First-principles data

1. LiSr₂ReO₆ (P2₁/c, #14): r²SCAN magnetic moment per atom 0.00 μB/atom
2. ScHSe (P6̄m2, #187): r2SCAN+rVV10 E_form -1.45 eV per atom
3. Mn3ScO6 (P1): r2SCAN+U+rVV10 magnetic moment per atom 0.00 μB/atom
4. WO₃ (tungsten trioxide) (P6mm, #183): r²SCAN mean atomic volume 14.3 A^3/atom [expt.: WO3 (P21/c): volume 13.24 Å³/atom (diffraction)]
5. BaPoO₃ (P6₃mc, #186): r²SCAN E_form -1.78 eV per atom
6. CoPtI₆ (R3̄, #148): r2SCAN+U+rVV10 calculated lowest direct bandgap 0.60 eV
7. CrMoF6 (P321): r2SCAN+U maximum local magnetic moment 2.39 Bohr magnetons, Js 0.00 T, energy gain of the FM state over the most stable alternative spin configuration -16 meV per magnetic atom
8. ZnCoW₂O₈ (P2, #3): r2SCAN+U min(donor d weight at VB edge, acceptor d weight at CB edge) 64 %
9. LiCu2AsSe4 (I-4): r²SCAN E_form -0.39 eV per atom
10. ReAl (P4/nmm), no spin: r²SCAN mean atomic volume 14.1 A^3/atom
11. NH₄H₂PBr₂ (C2/m, #12): r2SCAN+D4 calculated density 2.30 g cm⁻³
12. RbAcS₂ (P6₃/mmc, #194): HSE06 calculated E_gap with SO coupling 3.77 eV, formation energy ΔEcp relative to the most competing phases 6 meV atom⁻¹
13. Pt2BeAl2 (P-3m1): r²SCAN E_form -0.91 eV per atom
14. double perovskite Sr₂CoNbO₆ (Fm3̄m, #225): HSE06 calculated band gap 3.81 eV
15. NaNb(AsO4)2 (C2/m): r2SCAN+rVV10 incompressibility 46 GPa
16. Sr₇Ti₂O₁₁ (C2/m, #12): a learned potential, on a structure that the potential relaxed and DFT didn't mean atomic volume of the structure optimised with a machine-learned potential and not with DFT 14.64 A^3/atom, MLFF formation energy E_form of the MLFF-optimised structure without DFT re-optimisation -3.251 eV per atom, MLIP energy above competing phases (MLIP-relaxed structure, no DFT relaxation) 43 meV atom⁻¹
17. FeCrBr₄ (P2₁/c, #14): r2SCAN+U+rVV10 magnetic moment per atom 0.00 μB/atom
18. Li₂Se (lithium selenide) (P6₃mc, #186): HSE06 calculated band gap 3.75 eV
19. Rb2MgBeF6 (Fm-3m): HSE06 calculated lowest direct bandgap 9.76 eV
20. Cs(PF₆)Ne₂ (Fm3̄m, #225): r2SCAN0 calculated lowest direct bandgap 10.98 eV, calculated density 2.74 g cm⁻³, formation energy ΔEcp relative to the most competing phases 23 meV atom⁻¹
21. Rb₂AgTaSe₄ (C2, #5): r²SCAN mean atomic volume 33.8 A^3/atom
22. KCu₃S₂ (C2/m, #12): HSE06 E_form -0.61 eV per atom
23. CuFeI₄ (I4̄2m, #121): r2SCAN+rVV10 maximum local magnetic moment 3.65 Bohr magnetons, Js 0.00 T, energy gain of the FM state over the most stable alternative spin configuration -25 meV per magnetic atom
24. Cs₄PbMnS₄ (I222, #23): PBE calculated density 4.10 g cm⁻³, cohesive energy Ec 3.11 eV per atom
25. ZrOSe (R-3m): r2SCAN+rVV10 E_form -2.63 eV per atom
26. K2LiAlP2 (P-4m2): r2SCANh E_form -0.74 eV per atom
27. Na₂CuAlP₂ (P4̄m2, #115): r2SCAN+rVV10 formation energy ΔEcp relative to the most competing phases 11 meV atom⁻¹
28. Pb5O4S (P4/nmm): r2SCAN+rVV10 O p character of the valence band edge 49 %
29. PdBe₃ (P6₃/mmc, #194): r²SCAN mean atomic volume 9.7 A^3/atom
30. MgCo₆P₄ (I4/mmm, #139): r²SCAN E_form -0.52 eV per atom
31. Tb2O3 (R-3c): r²SCAN (remark: 4f moments left out) magnetic moment per atom 0.00 μB/atom
32. NaMgBi (P4/nmm, #129): HSE06 calculated band gap 0.72 eV